{"compound": "GaPbIO6", "space_group": "P312", "method": "LDA", "volume [A^3/atom]": 13.7}
{"compound": "FePt3Ni12", "space_group": "P4/mmm", "system": "pressure: 4 GPa", "method": "GGA-PBEsol", "volume [A^3/atom]": 11.2}
{"compound": "ordered SnS0.2Te0.8", "space_group": "Imm2", "system": "pressure: 8 GPa", "method": "SG4", "volume [A^3/atom]": 25.8}
{"compound": "caesium metaarsenite (CsAsO2)", "space_group": "P3121", "method": "HSE", "volume [A^3/atom]": 23.1}
{"compound": "Ru2Pt2Ni5", "space_group": "C2/m", "method": "GGA-PBEsol", "volume [A^3/atom]": 12.2}
{"compound": "Ba6Mn2N6O", "space_group": "R-3", "method": "PET-OMat-S (machine-learned potential)", "volume [A^3/atom]": 21.6}
{"compound": "In4Al3P4As3", "space_group": "R3m", "method": "GGA-PBEsol", "volume [A^3/atom]": 24.3}
{"compound": "ordered Cs2Rb0.5K0.5Sb", "space_group": "P-62m", "method": "PET-OMat-S (machine-learned potential)", "volume [A^3/atom]": 54.0}
{"compound": "Ag3NbSeTe3", "space_group": "R3m", "system": "Cm order with 50% unlike pairs", "method": "MACE-MPA-0 (machine-learned potential)", "volume [A^3/atom]": 33.2}
{"compound": "calcium scandium oxide (CaSc2O4)", "space_group": "Pnma", "method": "GGA-PBEsol", "volume [A^3/atom]": 11.5, "experiment": "volume = 11.80 Å³/atom (diffraction)"}
{"compound": "AuPb", "space_group": "P63/mmc", "method": "r2SCAN-L", "volume [A^3/atom]": 26.3}
{"compound": "La2SbTe", "space_group": "Cmme", "method": "LDA", "volume [A^3/atom]": 32.7}
{"compound": "Pt3NiSe8", "space_group": "R-3m", "method": "GFN1-xTB (tight binding)", "volume [A^3/atom]": 17.8}
{"compound": "orthorhombic nickel monogermanide", "method": "PET-OMAD-S (machine-learned potential)", "volume [A^3/atom]": 13.1, "experiment": "volume = 13.40 Å³/atom (diffraction)"}
{"compound": "AgErS2", "space_group": "R-3m", "method": "CHGNet 0.3.0 (machine-learned potential)", "volume [A^3/atom]": 21.4}
{"compound": "La2CoN3", "space_group": "Immm", "method": "HSE", "volume [A^3/atom]": 14.6}
{"compound": "KBiZr2O6", "space_group": "R3", "method": "LAK", "volume [A^3/atom]": 14.7}
{"compound": "ordered SnS0.25Se0.25Te0.5", "space_group": "C2/m", "method": "vdW-DF2", "volume [A^3/atom]": 34.0}
{"compound": "Ba2SnAl", "space_group": "R3m", "method": "GGA-PBEsol", "volume [A^3/atom]": 41.4}
{"compound": "ordered Sc0.25In0.75N", "space_group": "Pm-3m", "method": "r²SCAN", "volume [A^3/atom]": 12.4}
{"compound": "InGaP2", "space_group": "P3m1", "system": "-1.5% biaxial strain in the (0001) plane", "method": "r²SCAN", "volume [A^3/atom]": 22.4}
{"compound": "Ni8N", "space_group": "Fm-3m", "method": "MACE-MPA-0 (machine-learned potential)", "volume [A^3/atom]": 10.4}
{"compound": "InGaAl4Sb2As4", "space_group": "C2/m", "method": "r²SCAN", "volume [A^3/atom]": 21.1}
{"compound": "Ti2Zr2CN3", "space_group": "R-3m", "method": "vdW-DF-cx", "volume [A^3/atom]": 10.9}